DFT results

At the r2SCAN+rVV10 level, a (001)-oriented surface of CuNi [C2/m, #12] (d_slab = 8.4 Å) (remark: doubtful: it includes the strain energy of another functional's geometry) shows a surface energy σ of 2.40 J m⁻².
At the PBE level, InSc6YN8 [Cmmm, #65] shows an a of 9.168 Å, a lattice parameter b of 13.02 Å and a unit cell dimension c of 3.256 Å.
At the vdW-DF-C09 level, a neutral H interstitial in rhombohedral Sb [R-3m] (32-atom cell) shows a density of electronic states g(E) within roughly 0.4 eV on either side of the Fermi level of 0.266 states/eV per atom.
According to r2SCAN, a (110) film of copper (about 11 Å thick, with antimony in place of the outermost copper) has a density of electronic states g(E) within roughly 0.2 eV on either side of the Fermi level of 0.289 states/eV per atom.
According to AM05, Te on the Sb site (TeSb) in wurtzite gallium antimonide (with 25% tellurium) has a computed gap between the highest occupied and lowest unoccupied levels of 0.000 eV.
At the GW (G0W0 from PBE) level, boron nitride [F-43m, #216] shows a computed E_gap of 5.96 eV. Measurements on BN (F-43m) find a band gap of 6.4 eV (cubic).
According to PBE, Fe on the Ni site (FeNi) in CuNiTi [I4mm, #107] (1 out of 9) (remark: doubtful: it includes the strain energy of another functional's geometry) has a substitutional energy of 0.84 eV.
At the PBE+rVV10L level, a sheet of ZnCdCl2Br2 [Cm, #8] (2L) shows an IP of 7.18 eV.
According to vdW-DF2, Pb on the In site (PbIn) in Ga2InScO6 [R3, #146] (1 out of 4) has a cell spin magnetic moment of 0.946 μB and a highest spin magnetic moment among all atomic sites of 0.208 μB.
According to PBE, Hg substituting for Cd in CdS [I-4m2] (under +2% of biaxial strain in the (001) plane, 1 in 16) has an a of 4.275 Å, a unit cell dimension c of 5.765 Å, a ⟨d⟩ from the doped site to its 4 NNs of 2.602 Å and a volume change per atom of 0.164 %.
According to PBE0, a (010)-oriented surface of barium hydride [Pnma, #62] (d_slab = 10.3 Å) has a computed E_gap of 4.03 eV.
At the PET-OMat-S+D3(BJ) (machine-learned potential) level, a neutral N vacancy in wurtzite GaN [P63mc] (36-atom cell, N-rich) shows a defect formation energy of 3.06 eV.
At the PBEsol level, ordered NiGe0.5Si0.5 [P2_1/m, #11] shows a bulk modulus K of 168 GPa.
According to PBE, a neutral N vacancy (VN) in Zr2HfCN2 [Immm, #71] (pure-element reservoirs, 30-atom supercell) has a defect formation energy of 3.20 eV.
At the PBE+D3(BJ) level, a sheet of LaLuTe6 [Amm2, #38] (2L) shows a cleaving energy of 0.41 J m⁻².
According to HSE06, a sheet of Sn2ZrS6 has an EA of 5.39 eV.
According to PBE, a (001)-oriented surface of tin disulfide [Fd-3m, #227] (d_slab = 7.8 Å) has an IP of 5.96 eV. In experiments on SnS2 (2H polytype, hexagonal layered, P-3m1), the ionisation energy is 6.44 eV (single crystal, (001) face, 300 K, XPS valence band and secondary electron cut-off).
At the PBE level, α-cristobalite SiO2 [P41212] shows a volume per atom of 15.4 Å³ per atom. In experiments on it, the volume is 14.40 Å³/atom (338 K, diffraction).
According to LDA, a neutral Ru-on-Si antisite defect (RuSi) in NiRuTi2Si2 [R-3m, #166] (24 atoms/cell) has a mean outward NN displacement Δr around the defect of -0.025 Å and a displacement d_max of the most displaced host atom of 0.221 Å.
At the PBE level, Li2NaKSe2 [P4mm, #99] shows a computed maximum bandgap in the neighbourhood of the Fermi energy of 2.144 eV and a computed gap between the highest occupied and lowest unoccupied levels of 2.144 eV.
At the LDA level, a neutral Bi-on-vanadium antisite defect (Bi_V) in VBiP2Br2 [Pm, #6] (pure-element reservoirs, 24-atom supercell) (remark: doubtful: it includes the strain energy of another functional's geometry) shows a defect formation energy of 0.92 eV.
According to r2SCAN, a (100)-oriented surface of In3PAsSb [Imm2, #44] (d_slab = 11.1 Å) (remark: doubtful: it includes the strain energy of another functional's geometry) has a surface energy σ of 0.53 J m⁻².
At the PBE level, a (0001) film of silicon nitride (about 7 Å thick, with phosphorus in place of the outermost nitrogen) shows a mean NN distance of 1.719 Å, a thickness d from the bottommost to the topmost atom of 8.132 Å and a substituent–host nearest-neighbor distance in the film of 2.265 Å.
According to r2SCAN, the (11-20) surface of Ni3CuSn2 [P-6m2] (8.6 Å film) has a computed E_gap of 0.00 eV.
At the r2SCAN+D3(BJ) level, MoW3S4Se4 [Pm, #6] shows a formation energy of -0.82 eV/atom.
At the BLYP level, a (110)-oriented surface of rock-salt hafnium nitride (d_slab = 12.7 Å) shows a density of electronic states g(E) within roughly 0.2 eV on either side of the Fermi level of 0.437 states/eV per atom.
At the PBEsol level, D03 CoFe3 shows a ρ_calc of 8.561 g cm⁻³, a mean NN distance of 2.425 Å, an a of 5.601 Å, an average distance from Fe to its 8 nearest neighbors of 2.425 Å and an average distance from Co to its 8 nearest neighbors of 2.425 Å.
At the PBEsol level, a sheet of VTa2S6 shows a density of electronic states g(E) within roughly 0.4 eV on either side of the Fermi level of 0.609 states/eV per atom, a spin polarization around the Fermi energy of -4.59 % and a highest spin magnetic moment among all atomic sites of 0.547 μB.
According to r2SCAN, substitutional Al (AlSi) in silicon-III (1 out of 32) has an a of 6.650 Å, a ⟨d⟩ from the doped site to its 4 NNs of 2.473 Å and a volume change per atom of 0.319 %.
At the MACE-MPA-0 (machine-learned potential) level, a neutral Ca vacancy (VCa) in Al2CaCGe [P3m1, #156] (pure-element reservoirs, 30-atom supercell) (remark: doubtful: it relaxed to a cell whose proportions differ from the given one's by over 8%) shows a defect formation energy of 1.84 eV.
At the PBEsol level, a neutral Mg-on-Li antisite (site 1 of 5) in Li4Mg2SiSn [Cmm2] (32-atom cell) shows a mean outward NN displacement Δr around the defect of 0.092 Å and a displacement d_max of the most displaced host atom of 0.213 Å.
According to r2SCAN, Pb on the Bi site (PbBi) in BiMgLi2 [P4/mmm, #123] (1 out of 8) has a substitutional energy of 0.70 eV.